First-principles data

According to MEAM (force field), hexagonal CoMn₅ (#189) has a V/N of 12.1 A^3/atom.

According to r2SCAN meta-GGA, hexagonal CsTe₄TlY₂ (#187) ((0001) in-plane biaxial strain of +1.2%) has a V/N of 37.9 A^3/atom.

At the DFT (PBEsol) level, orthorhombic Pt₈TaV (#65) shows a V/N of 15.0 A^3/atom.

At the r2SCAN meta-GGA level, Ga13P2 (R-3m) shows a V/N of 22.8 A^3/atom.

At the r2SCAN meta-GGA level, cubic GaI₆W (#216) shows a V/N of 42.7 A^3/atom.

According to TM, pyrite-type O₂Pb (+3% strain applied along the [001] axis) has a V/N of 13.2 A^3/atom. In the lab, unstrained O2Pb (P42/mnm) shows a volume of 13.88 Å³/atom (diffraction).

At the MACE-MPA-0 (machine-learned potential) level, tetragonal MoRh₂ (#139) shows a V/N of 14.7 A^3/atom.

At the HSE06 hybrid DFT level, tetragonal CePtSi (#109) (pressurized to 1.5 GPa) shows a V/N of 20.0 A^3/atom.

At the r2SCAN meta-GGA level, ScAlO3 (P63/mmc) shows a V/N of 11.2 A^3/atom. In the lab, ScAlO3 (Pnma) shows a volume of 9.30 Å³/atom (283 K, diffraction).

According to DFT (PBEsol), rhombohedral Ba₂LaO₆Ta (#148) (+0.75% strain applied along the [11̄00] axis) has a V/N of 15.9 A^3/atom.

At the HSE06 hybrid DFT level, trigonal Au₃CoSn₄ (#164) shows a V/N of 20.9 A^3/atom.

According to PET-OMat-S (machine-learned potential), cubic Co₄CuSe₈ (#216) has a V/N of 19.0 A^3/atom.

According to DFT (PBEsol), CrPd3 (I4/mmm) (at 5 GPa) has a V/N of 13.8 A^3/atom.

At the r2SCAN+D3(BJ) level, C2H6N4O2 (P21/c) shows a V/N of 8.1 A^3/atom. Experimentally, C2H6N4O2 (P21/c) has a volume of 8.57 Å³/atom (296 K, diffraction).

According to HSE06+D3, SnGe2SSe5 (Cm) has a V/N of 24.0 A^3/atom.

At the DFT (PBEsol) level, tetragonal Au₃La₂Sn₆ (#107) shows a V/N of 25.1 A^3/atom.

According to vdW-DF2, orthorhombic ordered Sn₂.₅Si₁.₅C (#44) has a V/N of 25.7 A^3/atom.

According to r2SCAN meta-GGA, CsAgS3 (C2/c) has a V/N of 28.6 A^3/atom.

At the MACE-MPA-0 (machine-learned potential) level, orthorhombic ordered Ba₀.₅Ca₀.₅TiO₃ (#25) ((100) in-plane biaxial strain of -2.4%) shows a V/N of 12.3 A^3/atom.

At the PET-OMAD-S (machine-learned potential) level, In3Ga2AsSb4 (R3m) (+1% biaxial strain in the (0001) plane) shows a V/N of 31.3 A^3/atom.

At the DFT (PBEsol) level, monoclinic CFe₂Ge₂ScY (#8) shows a V/N of 14.8 A^3/atom.

At the rVV10 level, KrF3 (P21/c) shows a V/N of 16.4 A^3/atom.

At the DFT (PBEsol) level, orthorhombic AlBiS (#36) shows a V/N of 26.8 A^3/atom.

According to SOGGA, tetragonal Cu₃Zr₄ (#139) has a V/N of 17.5 A^3/atom.

At the MS0 level, trigonal Ag₃In₂ (#164) shows a V/N of 20.7 A^3/atom.

At the PET-OMat-S (machine-learned potential) level, Mn2Fe3Ga4 (P-3m1) (at 12 GPa) shows a V/N of 11.7 A^3/atom.

According to PET-OMAD-S (machine-learned potential), monoclinic ordered In₀.₇₅Ga₀.₂₅P₀.₇₅Sb₀.₂₅ (#8) (-3% strain applied along the [010] axis) has a V/N of 25.6 A^3/atom.

According to DFT-LDA, cubic Cu₄IrW (#216) has a V/N of 11.8 A^3/atom.

According to r2SCAN meta-GGA, monoclinic AlFe₅ (#12) (moments aligned ferromagnetically) (remark: doubtful) has a V/N of 12.0 A^3/atom.

According to HISS, tetragonal Ge₃Ru₄Ti (#139) has a V/N of 13.3 A^3/atom.

At the r2SCAN meta-GGA level, ZrSnO4 (Pmm2) shows a V/N of 12.6 A^3/atom.

At the WC level, trigonal AsB₄NP₂ (#156) shows a V/N of 10.9 A^3/atom.